formula & space group & system & lab value & method & remark & volume [Å³/atom] \\
\hline
CsCl-type cobalt aluminide & - & - & - & AM05 & - & 11.2 \\
Nb3Mo3RuCu & Pmm2 & - & - & hybrid DFT (HSE06) & - & 15.7 \\
Cs2AuInH6 & Cm & - & - & PET-OMat-S (machine-learned potential) & - & 23.5 \\
titanium diselenide & Pbcn, orthorhombic & - & TiSe2 (P-3m1): volume = 21.60 Å³/atom (diffraction) & DFT (r2SCAN) & - & 22.1 \\
ordered Mo1.5W0.5N & Pmm2, orthorhombic & - & - & SevenNet-0 (machine-learned potential) & - & 12.3 \\
NiTiSi4 & P4/mmm, tetragonal & +0.8% equibiaxial strain in (100) & - & DFT-PBEsol & - & 14.6 \\
Pd5Co & P-62m, hexagonal & +2.25% equibiaxial strain in (10-10) & - & DFT (r2SCAN) & doubtful: the cell isn't fully relaxed & 14.9 \\
Sc2RuPt & P4/mmm & +2% biaxial strain in the (100) plane & - & DFT-PBEsol & - & 16.9 \\
TiAg3F7 & R3m, rhombohedral & - & - & PET-MAD-S 1.6 (machine-learned potential) & - & 13.1 \\
Mn6SSe2Te3 & Pm & - & - & HISS & not the ground state & 28.9 \\
Co3Ni & Pm-3m & - & - & PET-OMat-S (machine-learned potential) & - & 10.8 \\
Zr4PtAg & P4/mmm & - & - & hybrid DFT (HSE06) & - & 20.7 \\
Ag2K2SeTe & P-6m2, hexagonal & - & - & hybrid DFT (HSE06) & - & 30.3 \\
monocalcium aluminate & P21/m, monoclinic & - & CaAl2O4 (P21/c): volume = 12.73 Å³/atom (diffraction) & SevenNet-0 (machine-learned potential) & - & 10.7 \\
PbBaSe2 & P4/mmm, tetragonal & - & - & DFT (r2SCAN) & - & 33.1 \\
BiRb2CsF6 & R3, rhombohedral & - & - & DFT (r2SCAN) & - & 22.9 \\
RhTiSc & P-62m, hexagonal & - & - & OFR2 & - & 17.7 \\
WTaS2Te2 & P3m1, trigonal & - & - & rVV10 & - & 23.3 \\
cesium hexafluoroscandate & I4/m, tetragonal & - & - & PET-MAD-S 1.6 (machine-learned potential) & - & 21.8 \\
Pb4SSe3 & P4/mmm & - & - & PET-OMAD-S (machine-learned potential) & - & 27.8 \\
PdCo2Y3 & P4/mmm, tetragonal & - & - & HISS & - & 21.1 \\
LuAlNb2O8 & Cm & - & - & r²SCAN+D3(BJ)-ATM & - & 13.3 \\
SrCO3 & R3m & -1.5% biaxial strain in the (11-20) plane & unstrained SrCO3 (Pnma): volume = 12.76 Å³/atom (diffraction) & MS0 & - & 12.8 \\
ZrMg3 & P-6m2, hexagonal & - & - & r²SCAN-L & - & 21.9 \\
K2AuCl4 & P4/mmm & - & - & DFT-PBEsol & - & 28.9 \\
AlGa3InN5 & R3m, rhombohedral & - & - & hybrid DFT (HSE06) & - & 12.0 \\
PbSnCd2Ge2P2As2 & P1, triclinic & -1.6% equibiaxial strain in (100) & - & DFT (r2SCAN) & - & 24.0 \\
RbKSb2S4 & C2 & +0.8% biaxial strain in the (001) plane & - & PET-OMat-S+D3(BJ) (machine-learned potential) & - & 30.4 \\
GaIn2La3 & P-3m1, trigonal & - & - & DFT-PBEsol & - & 28.2 \\
B1 indium arsenide & - & -4.5% [110] uniaxial strain & unstrained InAs (F-43m): volume = 27.79 Å³/atom (diffraction) & hybrid DFT (HSE06) & - & 22.5 \\
Al4NP3 & Amm2, orthorhombic & under 8 GPa & - & MACE-MPA-0 (machine-learned potential) & - & 16.5 \\
AlNi2Mg & P4/mmm, tetragonal & +1.5% [110] uniaxial strain & - & DFT (r2SCAN) & - & 12.8 \\